Computed values

According to r²SCAN, Hg4Pt (space group Im-3m) has a calculated E_gap of 0.00 eV.
At the r²SCAN+U level, NiO4Pt3 (space group Fmmm) shows a calculated E_gap of 0.00 eV.
At the r²SCAN level, GaPr8Y (space group P-3m1) (remark: 4f levels left out) shows a calculated E_gap of 0.00 eV.
According to HSE, Pb7Mn2Si6O21 (space group R3c) has a calculated E_gap of 3.94 eV.
At the HSE level, ordered Ge0.5Si0.5B3 (space group Imma) shows a calculated E_gap of 2.27 eV.
At the HSE level, InS9 (space group R-3) shows a calculated E_gap of 1.33 eV.
At the HSE level, LiO2Sb (space group Pbcn) shows a calculated E_gap of 4.13 eV.
At the r²SCANh level, Be2GeS4 (space group I-42m) shows a calculated E_gap of 3.12 eV.
At the r²SCAN level, BGeK3S5 (space group P-1) shows a calculated E_gap of 3.00 eV.
According to r²SCAN+rVV10, Si3B4O12 (space group P1) has a calculated E_gap of 6.68 eV.
According to HSE, BaMgPt2O6 (space group C2/m) has a calculated E_gap of 3.87 eV.
In the lab, Te2W (1T' monolayer, Pmn21) shows a band gap of 0.06 eV (monolayer, film, doped, ARPES). At the HSE level, Te2W (space group R-3m) shows a calculated E_gap of 1.35 eV.
When BCuS2 (I-42d) is measured, the band gap is 3.61 eV (powder, UV-Vis diffuse reflectance). At the HSE level, chalcopyrite BCuS2 shows a calculated E_gap of 2.76 eV.
At the r²SCAN+rVV10 level, Bi4Pd (space group P4/mmm) shows a calculated E_gap of 0.00 eV.
According to DD-r²SCANH with spin-orbit coupling, Br2Cl2MgNaRb (space group Pmc2_1) has a calculated E_gap of 7.40 eV.
According to r²SCAN, Co3Fe8Ni (space group P4/mmm) has a calculated E_gap of 0.00 eV.
At the HSE level, ordered Mg0.75Zn0.25O (space group Pm-3m) shows a calculated E_gap of 4.26 eV.
At the HSE level, Ba2GaN4Nb (space group Cmc2_1) shows a calculated E_gap of 3.09 eV.
According to HSEsol, CN2Sr (space group Pnnm) has a calculated E_gap of 5.16 eV.
Measurements on BS (rhombohedral (r-BS), R-3m) find an optical gap of 3.1 eV (powder, absorption onset at 400 nm, p-type, UV-vis absorption). At the HSE06+D3 level, BS (space group C2/m) shows a calculated E_gap of 3.22 eV.
According to r²SCAN+U, OV (space group C2/m) has a calculated E_gap of 2.42 eV.
At the r²SCANh level, AgIn3La6Se12Te2 (space group P3) shows a calculated E_gap of 2.25 eV.
When MgTe (phase not stated) is measured, the band gap is 3.49 eV. According to DD-r²SCANH with spin-orbit coupling, NiAs-type MgTe has a calculated E_gap of 1.74 eV.
At the HSE level, O29Sc6Si10 (space group P-1) shows a calculated E_gap of 6.46 eV.
Experimentally, Cu3Sn (Cmcm) has a band gap of 0 eV (metallic, no gap). At the r²SCAN level, Cu3Sn (space group I4/mmm) shows a calculated E_gap of 0.00 eV.
According to HSE, ordered Mg0.5Hg0.5O (space group R-3m) has a calculated E_gap of 3.14 eV.
According to HSE, AlGaN4SiZn (space group I-4) has a calculated E_gap of 4.49 eV.
At the HSE level, OsPtP4 (space group P21) shows a calculated E_gap of 1.17 eV.
According to HSE, As4Ga2GeZn (space group I-42m) has a calculated E_gap of 1.17 eV.
At the HSE level, Ag6PbBr8 (space group Fm-3m) shows a calculated E_gap of 2.18 eV.
At the r²SCAN+rVV10 level, CuPSSi (space group P3m1) shows a calculated E_gap of 0.25 eV.
At the HSE level, Al2BiSb (space group R3m) shows a calculated E_gap of 1.09 eV.